Simulation summary

At the PBEsol level, Ca$_2$ScCu$_9$ in C2/m shows a mean atomic volume of 14.9 A^3/atom. According to HSE06, the (110) surface of WMoAl2 in P4mm (6.8 Å film) has a computed band-gap energy of 0.00 eV. According to optPBE-vdW, a neutral nitrogen-on-carbon antisite ($\mathrm{N_{C}}$) in HfZr$_3$CN$_3$ in Pm-3m (32-atom host supercell) has a mean density of states in a window of roughly ±0.4 eV centred on E$_F$ of 0.319 states/eV per atom. Experiment gives SnSe (orthorhombic (GeS-type, Pnma)) an ionisation energy of 4.92 eV ((100) face, XPS secondary cut-off). According to HISS, a 2D sheet of SnSe in P2$_1$/m (1L) (remark: doubtful: the cells may differ in a second way, such as a distortion that only some of them made, so their differences needn't come from the stated change) has an IP of 4.74 eV. At the PBEsol+U level, TiVO$_4$ in P2$_1$/m shows a highest spin moment of any atom of 1.009 μ_B. According to PBEsol, the (11-20) facet of HfTaNb in P3m1 (7.0 Å thick) has a mean density of states in a window of roughly ±0.2 eV centred on E$_F$ of 1.434 states/eV per atom. At the HSEsol level, the (001) facet of CaPtSi in P2$_1$3 (12.6 Å thick) shows a work function φ of 3.83 eV. At the HSE06 level, RhCu8 in I4/mmm shows a mean density of states in a window of roughly ±0.4 eV centred on E$_F$ of 0.288 states/eV per atom. According to HSE06, a (110) film of LaSb (about 15 Å thick, with Lu for the outermost La) has a computed band-gap energy of 0.00 eV. According to PBEsol, Fe$_4$GaAl$_5$ in P4/mmm has a net magnetization of 0.13 μB per atom. According to r2SCAN, In$_8$AlGaP$_6$Sb$_4$ in C2 has a mean atomic volume of 28.1 A^3/atom. At the r2SCAN+SOC level, an indium-for-aluminum substitution ($\mathrm{In_{Al}}$) (next to 1 Au and 3 Ge) in CaAuAl$_4$Ge$_2$ in R-3m (1 of 16 replaced) shows a ΔE$_{sub}$ of 0.42 eV.